| crystal | space group | system | theory | calculated band gap [eV] | lab value |
|---|---|---|---|---|---|
| MgCdZn₂Se₄ | Pm | - | LDA | 0.94 | - |
| Li2CdSnS4 | Pmn21 | +3% biaxial strain in the (010) plane | mBJ | 2.89 | unstrained Li2CdSnS4 (Pmn21): optical gap 3.26 eV (diffuse-reflectance spectroscopy) |
| cubic BaF2 | Fm-3m | - | GW (G0W0 from PBE) | 9.63 | band gap 10.6 eV |
| Lu₂Zr₂O₇ pyrochlore | - | - | r2SCAN0 | 4.89 | - |
| Mg₂CdZnO₄ | Pmm2 | - | PBE+D3(BJ) | 1.35 | - |
| Li₇Ag₂N₃ | R-3m | +5.4% shear strain between [1-100] and [0001] | PBE | 0.59 | - |
| AlGaP₂Se₈ | C2 | - | PBEsol0 | 2.43 | - |
| In₃GaN₃As | P3m1 | +3% shear strain between [0001] and [11-20] | PBE | 0.00 | - |
| β-Ge3N4 | P63/m | +1.5% uniaxial strain along [0001] | PBEsol0 | 4.13 | - |
| TlSe (thallium monoselenide) | P6₃/mmc | - | PBEsol+SOC | 0.00 | TlSe (I4/mcm): band gap 0.74 eV (298 K) |
| beta-Si3N4 | P63/m | +0.8% uniaxial strain along [0001] | HSE06@PBE | 5.54 | unstrained Si3N4 (amorphous): band gap 5.0 eV (approximate value) |
| SrAs₂O₆ | P-31m | at 8 GPa | PBE0@PBE | 6.77 | - |
| ilmenite-type magnesium metagermanate | R-3 | - | revPBE | 3.17 | MgGeO3 (Pbca): optical gap 5.68 eV (polycrystal, 295 K, diffuse reflectance) |
| Mg₃SeTe₂ | Imm2 | - | HSE06 | 2.99 | - |
| FePdCo2 | I4/mmm | -1.2% biaxial strain in the (001) plane | LDA | 0.00 | - |
| rutile-type silicon(IV) oxide | - | at 4 GPa | GW (G0W0 from PBE) | 8.11 | SiO2 (P42/mnm) at ambient pressure: optical gap 8.75 eV (single crystal, 290 K, optical absorption threshold) |
| In5Al3P7As | Cm | - | vdW-DF-C09 | 1.30 | - |
| AgCuIn₂ | Pmm2 | - | WC | 0.00 | - |
| CdHgBr₄ | - | nanosheet | LDA | 2.31 | - |
| Sc₂Ga₃BN₆ | Cm | - | WC | 2.11 | - |
| MgZn₂O₃ | P3m1 | -3% biaxial strain in the (10-10) plane | HSE06@PBE | 2.99 | MgZn2O3 (alloy, P63mc): band gap 3.99 eV (film, optical transmission) |
| ScPbAsBr₂ | P-6m2 | on the lattice of ScPbPBr2 | HSE06 | 1.57 | - |
| PbCdTe₂ | R-3m | +1.5% biaxial strain in the (0001) plane, other dimensions held | PBE | 0.00 | - |
| 3C-carborundum | F-43m | -2.4% uniaxial strain along [001] | WC | 0.95 | unstrained SiC (3C, zincblende, F-43m): band gap 2.4 eV (298 K) |
| Co₃PdSi₄ | R3 | +1.5% uniaxial strain along [0001] | PBE | 0.00 | - |
| Na₇LiB₄O₁₀ | P1 | - | PBE | 3.67 | - |
| β′-NbRu | - | +0.5% uniaxial strain along [110] | PBE | 0.00 | - |
| AgIr3Ni2 | P3m1 | - | r2SCAN | 0.00 | - |
| ZrSSe | - | nanosheet, +2% biaxial strain in its plane | optB88-vdW | 0.95 | - |
| In2PAs | I-42d | +1.5% uniaxial strain along [001] | HSE06 | 0.60 | - |
| TiSi₂C₃ | P3m1 | - | HSE06 | 1.58 | - |
| 4H-Ge | P63/mmc | -1.5% biaxial strain in the (0001) plane | PBE0 | 1.15 | - |